Computed values

We ran r²SCAN on ZrMo2 Laves phase and found that its bulk modulus is 197 GPa. In the lab, it shows a bulk modulus of 200.4 GPa.

We ran PBE0 on terbium tetraboride [P4/mbm] and found that its bulk modulus is 189 GPa. In experiments on it, the bulk modulus is 176.1 GPa (powder, 295 K, diamond-cell XRD to 10 GPa).

We ran vdW-DF2 on gamma-TiAl [P4/mmm] and found that its bulk modulus is 106 GPa. When TiAl (γ, P4/mmm) is measured, the bulk modulus is 110 GPa (298 K).

When paraelectric cesium dihydrogen phosphate (r2SCAN-optimized structure) is calculated with RPA (remark: Reuss's bound; only a stand-in for this quantity), the bulk modulus is 24 GPa.

We ran HSE06+D3, Reuss's bound, as under hydrostatic pressure on potassium magnesium carbonate [R-3m] and found that its bulk modulus is 58 GPa. When it is measured, the bulk modulus is 57 GPa (single crystal, synchrotron single-crystal XRD in a diamond-anvil cell).

We ran vdW-DF3-opt2 on rock-salt hafnium nitride [Fm-3m] and found that its bulk modulus is 285 GPa. As measured, it has a bulk modulus of 260 GPa.

When rock-salt rubidium bromide is calculated with LAK, the bulk modulus is 17 GPa. Measurements on it find a bulk modulus of 13 GPa (NaCl structure, 298 K, adiabatic).

When tetragonal cerium vanadate [I41/amd] is calculated with GGA-PBE, the bulk modulus is 98 GPa. Experiment gives CeVO4 (I41/amd) a bulk modulus of 125 GPa (zircon, powder, 300 K, high-pressure synchrotron XRD).

When tetragonal zircon bismuth vanadate [I41/amd] is calculated with MS2, the bulk modulus is 122 GPa. Measurements on BiVO4 (C2/c) find a bulk modulus of 150 GPa.

We ran HSEsol on diamond cubic tin and found that its bulk modulus is 48 GPa. Experimentally, it has a bulk modulus of 43 GPa (diamond cubic (alpha)).

When face-centered cubic lead is calculated with PET-MAD, Reuss's bound at 300 K, on a structure that the potential relaxed and DFT didn't, the bulk modulus is 42 GPa. Experiment gives it a bulk modulus of 46 GPa (fcc, 298 K).

We ran optB86b-vdW on cubic scandium oxide and found that its bulk modulus is 176 GPa. Experimentally, Sc2O3 (Ia-3) has a bulk modulus of 198 GPa (single crystal, equation of state).

When cesium thiocyanate [Pnma] is calculated with rev-vdW-DF2, the bulk modulus is 15 GPa. Measurements on it find a bulk modulus of 13.2 GPa (adiabatic).

We ran optB88-vdW on chalcopyrite silver gallium sulfide and found that its bulk modulus is 63 GPa. In experiments on it, the bulk modulus is 60 GPa (isothermal, static compression).

When alpha-PbAlO(BO3) is calculated with revTPSS, the bulk modulus is 79 GPa.

When yttrium nickel borocarbide [I4/mmm] is calculated with rev-vdW-DF2, the bulk modulus is 190 GPa. Experimentally, it has a bulk modulus of 200 GPa (298 K, compression under pressure).

We ran LAK on C15 HfV2 and found that its bulk modulus is 124 GPa. Experiment gives it a bulk modulus of 117 GPa (sound velocity).

When GdCOB [Cm] is calculated with r²SCAN, the bulk modulus is 108 GPa.

When orthorhombic europium manganite is calculated with AM05, the bulk modulus is 161 GPa. Measurements on it find a bulk modulus of 185 GPa (orthorhombic, synchrotron XRD).

We ran LAK on copper indium telluride [I-42d] and found that its bulk modulus is 43 GPa. Experimentally, it has a bulk modulus of 36 GPa (chalcopyrite).

When blue gold (AuIn2) is calculated with optB86b-vdW, the bulk modulus is 61 GPa.

When wurtzite AlN [P63mc] is calculated with r2SCAN+D4, the bulk modulus is 213 GPa. In experiments on AlN (P63mc), the bulk modulus is 209.5 GPa (wurtzite, derived from measured elastic constants).

When cubic BAs [F-43m] is calculated with optB86b-vdW, the bulk modulus is 134 GPa. When it is measured, the bulk modulus is 148 GPa (zinc blende).

We ran BLYP on O'3-NaNiO2 [C2/m] and found that its bulk modulus is 97 GPa. When it is measured, the bulk modulus is 119.6 GPa (monoclinic Jahn-Teller distorted layered, 290 K, high-pressure neutron powder diffraction).